Simulation summary

molybdic oxide (Ama2, orthorhombic)
functional: r2SCAN+rVV10
E_f: -2.0 eV/atom
measured: MoO3 (Pnma): formation enthalpy = -745.3 kJ/mol (298 K, Kubaschewski thermochemical tables)

Bi4CuRh4SnIr3Te3Se8 (R3, rhombohedral), temperature: 300
functional: derived from AMSET without the carriers' screening of phonons (r2SCAN's bands fitted to HSE06's, with spin-orbit coupling), and from the phonons' Boltzmann equation (r2SCAN+rVV10)
maximum n-type thermoelectric figure of merit at 600 K (κ_L scaled from 300 K): 0.85

Ba3Sc2IrO9 (P-3m1, trigonal)
functional: HSE06
calculated smallest direct band-gap energy E_g,dir: 2.00 eV
crystallographic density D_x: 6.72 g cm⁻³
energy relative to the most stable decomposition products: -32 meV per atom

Sr4BiAsO (I4mm, tetragonal)
functional: strained cells' stresses (r2SCAN+rVV10)
longitudinal modulus C_L as entered in AMSET: 85 GPa

Bi3TeO7 (C2221, orthorhombic)
functional: r²SCAN
calculated band gap: 0.0 eV

(001)-oriented Ba3Ge surface (Cmcm, orthorhombic)
functional: r2SCAN+rVV10
work function φ: 2.0 eV

(210)-oriented BaPd5Sb4 surface (I-4, tetragonal)
functional: PBEsol
surface energy σ: 0.6 J/m^2

orthorhombic zinc tin nitride (Pna21, orthorhombic)
functional: r²SCAN
calculated smallest direct band-gap energy E_g,dir: 0.53 eV

KYTe2 (R-3m, rhombohedral)
functional: r2SCAN+rVV10
total magnetic moment per atom: 0.0 μB/atom

Sr4Re6O19 (I23, cubic)
functional: r²SCAN
E_f: -2.2 eV/atom

Mg6VO7 (R-3, rhombohedral), temperature: 300, grain: 20
functional: Boltzmann equation in r2SCAN+U
mean relative phonon linewidth at 300 K (BTE, r2SCAN+U): 0.69 %

Ni2Be3Ge (P-3m1, trigonal)
functional: r²SCAN
mean atomic volume: 10 Å³/atom

cobalt sulfoantimonide (P213, cubic)
functional: HSE06
calculated smallest direct band-gap energy E_g,dir: 1.58 eV
measured: CoSbS (Pbca): band gap = 0.69 eV (undoped, from high-temperature resistivity, Arrhenius fit of resistivity)

LiPdBi (P63/mmc, hexagonal)
functional: r²SCAN
E_f: -0.4 eV/atom

Sc2(CN2)3 (R-3c)
functional: DD-r2SCANH
DD-r2SCANH minimum direct gap minus fundamental gap: 0.04 eV

Lu2Co3Ga9 (Cmcm)
functional: r2SCAN, from the Fermi surface
average plasma frequency ω_p: 3.02 eV

titanium trialuminide (I4/mmm, tetragonal)
functional: r²SCAN
total magnetic moment per atom: 0.0 μB/atom

LiPaO3 (Cmcm)
functional: r²SCAN
mean atomic volume: 12 Å³/atom

Sr4La4Al6WSiO24 (Cmmm)
functional: r²SCAN
mean atomic volume: 11 Å³/atom

Ti3B2N2 (R-3m)
functional: r²SCAN
E_f: -1.6 eV/atom

ordered KCd0.5Zn0.5P (Pmm2, orthorhombic), temperature: 300, mass of: P, mass: 10.0
functional: Boltzmann equation in r2SCAN+rVV10, with P's mass set to 10
orientation-averaged phonon thermal conductivity at 300 K from the Boltzmann transport equation using r²SCAN and a modified mass for one element: 2.69 W m⁻¹ K⁻¹
largest eigenvalue of κ_lat (r2SCAN, phonon BTE, T = 300 K, one element's mass altered): 3.68 W m⁻¹ K⁻¹
lowest directional κ_L at 300 K (r2SCAN, phonon BTE, mass of one element altered): 1.26 W m⁻¹ K⁻¹
lattice thermal conductivity anisotropy κ_max/κ_min at 300 K with one element's mass changed (BTE, r2SCAN): 2.91
isotopically pure average lattice thermal conductivity at 300 K (r2SCAN, BTE, one element's mass changed): 2.72 W m⁻¹ K⁻¹
average phonon linewidth-to-frequency ratio at 300 K from the r2SCAN Boltzmann transport equation with the mass of one element modified: 2.54 %

AgAuZn2 (I-4m2)
functional: r²SCAN
crystallographic density D_x: 11.59 g cm⁻³
energy relative to the most stable decomposition products: 12 meV per atom
E_coh per atom: 2.46 eV/atom
N(E_F): 0.19 per eV per atom

Ti2CuZn (Fm-3m, cubic)
functional: r²SCAN
mean atomic volume: 15 Å³/atom

ZnO (F-43m), temperature: 300, grain: 20
functional: Boltzmann equation in r2SCAN
Tr(κ_L)/3 at 300 K from DFT (r2SCAN) and the Boltzmann transport equation: 53.00 W m⁻¹ K⁻¹
lowest principal lattice thermal conductivity at 300 K from the phonon Boltzmann equation with r2SCAN force constants: 53.00 W m⁻¹ K⁻¹
anisotropy factor κ_lat(max)/κ_lat(min) at T = 300 K from the BTE with the r2SCAN meta-GGA: 1.00
mean relative phonon linewidth at 300 K (BTE, r2SCAN): 0.72 %
fraction of the phonon thermal conductivity carried by interband tunneling at 300 K (r2SCAN BTE): 0.50 %
r2SCAN orientationally averaged lattice thermal conductivity κ_lat for 20 nm grains at 300 K: 11.7 W m⁻¹ K⁻¹
measured: ZnO (P63mc): thermal conductivity = 54 W/(m K) (300 K, handbook value)

rocksalt scandium monosulphide
functional: r2SCAN+rVV10
crystallographic density D_x: 3.65 g cm⁻³
E_coh per atom: 5.78 eV/atom
N(E_F): 0.503 per eV per atom
measured: density = 3.59 g/cm³ (pycnometry)

ordered CdTe0.75Se0.25 (P-43m, cubic)
functional: r2SCAN+rVV10
α_V/3 at 300 K (r2SCAN, full QHA): 4.6 ×10⁻⁶ K⁻¹
fraction of the positive contribution to thermal expansion canceled by modes with negative Grüneisen parameters at 300 K (r2SCAN): 54 %
adiabatic temperature rise per unit pressure at 300 K from dispersion-corrected r2SCAN: 3.3 K/GPa

indium trifluoride (R-3c, rhombohedral)
functional: G0W0@r2SCAN (with r2SCAN's spin-orbit coupling added)
minimum vertical band gap from one-shot GW with spin-orbit coupling: 8.58 eV
calculated G0W0+SOC direct–fundamental gap difference: 0.03 eV

SnMoO4 (P213, cubic)
functional: r²SCAN
compression modulus: 20 GPa

Ba2AuInO4 (P4/mmm)
functional: r²SCAN
mean atomic volume: 18 Å³/atom

GaWSe3 (P3)
functional: TASK
calculated difference between the minimum direct gap and the fundamental gap with the TASK functional: 0.08 eV

pyrite-type PtP2 (Pa-3)
functional: HSE06
calculated band gap: 1.8 eV

Bi2OF4 (P-1, triclinic)
functional: r2SCAN+rVV10
G-modulus: 26 GPa
elastic modulus (E): 67 GPa